Calculated properties

TiZrN2 in P-6m2 by r²SCAN -> near-Fermi-level density of states (DOS, window half-width ≈ 0.2 eV) 0.251 states/eV per atom
rutile TiO₂, biaxially strained by -0.75% in the (001) plane by PBE -> minimum optical phonon frequency ω_min at the Γ point (imaginary modes negative) -84.11 cm-1
PdAuSn₂ in P-3m1, No. 164 by PW91 -> near-Fermi-level density of states (DOS, window half-width ≈ 0.2 eV) 0.383 states/eV per atom, average band velocity magnitude at E_F 8.868 10⁵ m/s
Fe₃N in P6₃22, No. 182 by PBE -> V/N 10 Å³ per atom [experimental value: volume = 10.58 Å³/atom (diffraction)]
WCo₂Ni₂Si₇ in R3m, No. 160, biaxially strained by -0.5% in the (0001) plane by SevenNet-l3i5 (machine-learned potential) -> V/N 13 Å³ per atom
FeCo₂Pt in Pmm2, No. 25, +1.6% strain applied along the [010] axis by EAM (force field) -> strain energy 2.362 meV atom⁻¹, applied uniaxial stress (σ > 0 for tension) 4.055 GPa
β-Si₃N₄, ε_biax = +2.4% in the (0001) plane, all other strains zero by LDA -> strain energy 21.28 meV atom⁻¹, direction-averaged in-plane stress σ_ip (positive for tension) 13.65 GPa
beta-Y2Si2O7 in C2/m by rSCAN -> calculated band gap 5.4 eV
WMoSe4, sheet, +0.8% uniaxial strain along a shortest lattice vector by HSE06@PBE -> electron affinity 3.3 eV
InGa₃N₃Sb in P3m1, No. 156, biaxially strained by -1.5% in the (0001) plane by rev-vdW-DF2 -> (0001) out-of-plane strain 0.421 %
Si₂Sb₂O in I4/mmm, No. 139 by PBE -> formation enthalpy -0.4 eV per atom
H₂SeO₄ in P2₁2₁2₁, No. 19, +0.5% strain applied along the [010] axis by LDA -> electron effective mass m* 0.61 m_e